{"formula": "ordered CdS0.5Se0.5", "sg": "R-3m", "xc": "GGA-PBEsol", "elastic constant C13 [GPa]": 58.08, "elastic constant C33 [GPa]": 117.2, "elastic constant C44 [GPa]": 38.44, "VRH Poisson's ratio": 0.311, "longitudinal sound speed in the polycrystalline material [km s⁻¹]": 4.301, "polycrystalline transverse sound velocity [km s⁻¹]": 2.253}
{"formula": "wurtzite AlSb", "case": "-2.25% equibiaxial strain in (10-10)", "xc": "r²SCAN", "lowest zone-centre optic mode frequency (negative when imaginary) [cm^-1]": 44.46}
{"formula": "B4InP5", "sg": "Cm", "xc": "PBE+D3(BJ)", "formation energy from the elements [eV atom⁻¹]": -0.2}
{"formula": "ordered Cd0.25Hg0.75S0.25Te0.75", "sg": "Pmm2", "xc": "Stillinger-Weber (force field)", "GH [GPa]": 16.55, "Hill-averaged Young's modulus [GPa]": 44.48, "VRH Poisson's ratio": 0.344, "longitudinal sound speed in the polycrystalline material [km s⁻¹]": 3.049, "polycrystalline transverse sound velocity [km s⁻¹]": 1.487, "Debye temperature from elastic wave velocities [K]": 157.8}
{"formula": "BiCl16Nb2Sb", "sg": "C2", "case": "+3% strain applied along the [010] axis", "xc": "PBE+D3(BJ)", "lattice constant a [Å]": 12.32, "unit cell dimension b [Å]": 15.49, "c-axis length [Å]": 7.326, "crystallographic density Dx [g/cm3]": 3.104, "mean nearest-neighbour distance [Å]": 2.385, "d_min(Sb–first shell) [Å]": 2.378}
{"formula": "ordered Ga0.25Sc0.25Al0.25In0.25N", "sg": "Cm", "xc": "GGA-PBE", "crystallographic density Dx [g/cm3]": 6.067, "mean nearest-neighbour distance [Å]": 2.146, "lattice constant a [Å]": 10.35, "unit cell dimension b [Å]": 3.127, "c-axis length [Å]": 5.366, "angle between the a and c axes of the conventional cell [°]": 99.92}
{"formula": "S2Se4Sn3", "case": "sheet, isotropic in-plane strain of +1.6%", "xc": "GGA-PBEsol", "calculated E_gap [eV]": 0.9}
{"formula": "Rh3Si2", "sg": "P-3m1", "case": "+1% equibiaxial strain in (0001)", "xc": "r²SCAN", "volume [Å^3/atom]": 14}
{"formula": "InNi4Si12Tb7", "sg": "P4/m", "xc": "GGA-PBE", "lattice constant a [Å]": 10.10, "c-axis length [Å]": 4.152}
{"formula": "ordered Sc0.5In0.25Al0.25N", "sg": "R-3m", "case": "-2% strain applied along the [0001] axis", "xc": "GGA-PBEsol", "lattice constant a [Å]": 3.157, "c-axis length [Å]": 29.76, "crystallographic density Dx [g/cm3]": 5.579, "mean nearest-neighbour distance [Å]": 2.182, "d_min(Sc–first shell) [Å]": 2.199, "distance from Sc to its farthest first-shell neighbor [Å]": 2.221}
{"formula": "NbO4V", "sg": "I-4m2", "case": "ferromagnetic order", "xc": "MS2", "formation energy from the elements [eV atom⁻¹]": -2.6}
{"formula": "F4K2Mn", "sg": "I4/mmm", "case": "-1.5% strain applied along the [110] axis", "xc": "r²SCAN", "net magnetization [μ_B/atom]": 0.0}
{"formula": "ordered CdSe0.5Te0.5", "sg": "P3m1", "case": "+2.25% biaxial strain parallel to (0001), zero out-of-plane strain", "xc": "bond-order (force field)", "remark": "without LO-TO splitting", "highest Γ-point phonon frequency [cm^-1]": 204}
{"formula": "ordered KCd0.5Hg0.5Br3", "sg": "P4/mmm", "case": "pressure: 4.5 GPa", "xc": "GGA-PBEsol", "electronic DOS in a window of about ±0.2 eV centered on the Fermi energy [states/eV per atom]": 0.052}
{"formula": "HfNbTi2Si4", "sg": "Pmmm", "xc": "PET-MAD-S 1.6 (machine-learned potential)", "lowest zone-centre optic mode frequency (negative when imaginary) [cm^-1]": -99.03}
{"formula": "CoNiPd2Si2Sn2", "sg": "Pm", "xc": "GGA-PBE", "electronic DOS in a window of about ±0.2 eV centered on the Fermi energy [states/eV per atom]": 0.312}
{"formula": "Zn2GeSiN4", "sg": "Pc", "xc": "r²SCAN", "orientationally averaged effective hole mass (harmonic average) [m₀]": 1.062}
{"formula": "CaF2", "sg": "Fm-3m", "case": "+0.5% biaxial strain in the (001) plane", "xc": "PET-MAD-S 1.6+D3(BJ) (machine-learned potential)", "ΔE vs. the undeformed cell [meV atom⁻¹]": 0.300, "mean in-plane stress (negative in compression) [GPa]": 0.750}
{"formula": "InN", "xc": "GGA-PBE", "lowest zone-centre optic mode frequency (negative when imaginary) [cm^-1]": 83.51}
{"formula": "In6As5N", "sg": "P31m", "xc": "HSE", "calculated E_gap [eV]": 0.0}
{"formula": "Al3As2P", "sg": "C222", "xc": "PBE+D4", "CBM effective mass [m₀]": 0.38}
{"formula": "NaLaSn2O6", "sg": "P4/mmm", "case": "at 12 GPa", "xc": "revPBE+U", "calculated smallest valence-to-conduction band gap at the same k-point [eV]": 2.673}
{"formula": "Al2AsGaN2", "sg": "P3m1", "xc": "GGA-PBEsol", "formation energy from the elements [eV atom⁻¹]": -0.7}
{"formula": "O9Ta2Zn4", "sg": "P-3c1", "case": "+3% equibiaxial strain in (10-10)", "xc": "HSE06@PBE", "calculated smallest valence-to-conduction band gap at the same k-point [eV]": 5.133}
{"formula": "BaBi2Mg2", "sg": "P-3m1", "measured": "volume = 33.63 Å³/atom (diffraction)", "xc": "GGA-PBE", "remark": "doubtful: the cell isn't fully relaxed", "volume [Å^3/atom]": 36}
{"formula": "BiMnO3", "sg": "P4mm", "xc": "GGA-PBEsol", "formation energy from the elements [eV atom⁻¹]": -1.5}
{"formula": "ordered W0.25Mo0.75S1.25Se0.75", "sg": "Cm", "case": "+1.5% equibiaxial strain in (100)", "xc": "PET-MAD-S 1.6+D3(BJ) (machine-learned potential)", "volume [Å^3/atom]": 19}
{"formula": "InGa3N4", "sg": "P3m1", "case": "-3% uniaxial strain along [0001], other dimensions held", "measured": "InGa3N4 (alloy, P63mc): band gap = 2.55 eV (film, 105 nm, 295 K, optical transmission)", "xc": "PBE+D3(BJ)", "calculated smallest valence-to-conduction band gap at the same k-point [eV]": 1.073}
{"formula": "CCrHfN", "sg": "R3m", "xc": "SCAN", "net magnetization [μ_B/atom]": 0.7}
{"formula": "Pb2TiSnO6", "sg": "I4mm", "case": "+1% biaxial strain in the (001) plane", "xc": "revPBE", "volume [Å^3/atom]": 16}
{"formula": "CsHgBr3", "sg": "Pm-3m", "measured": "a = 5.77 Å (perovskite)", "xc": "r²SCAN", "crystallographic density Dx [g/cm3]": 5.392, "mean nearest-neighbour distance [Å]": 3.037, "lattice constant a [Å]": 5.610, "average distance from the Hg site to its 6 nearest neighbors [Å]": 2.805}
{"formula": "CoPdSi4", "sg": "R-3m", "case": "pressure: 1.5 GPa", "xc": "optB88-vdW", "electronic DOS in a window of about ±0.2 eV centered on the Fermi energy [states/eV per atom]": 0.196}